Simulation summary

Compound, Symmetry, measured, Functional, Mean atomic volume [Å3/atom]
bismuth-II, -, "Bi (R-3m): volume = 35.07 Å³/atom (78 K, diffraction)", SevenNet-l3i5 (machine-learned potential), 34
HfZrO4, Cmmm, -, SevenNet-l3i5 (machine-learned potential), 13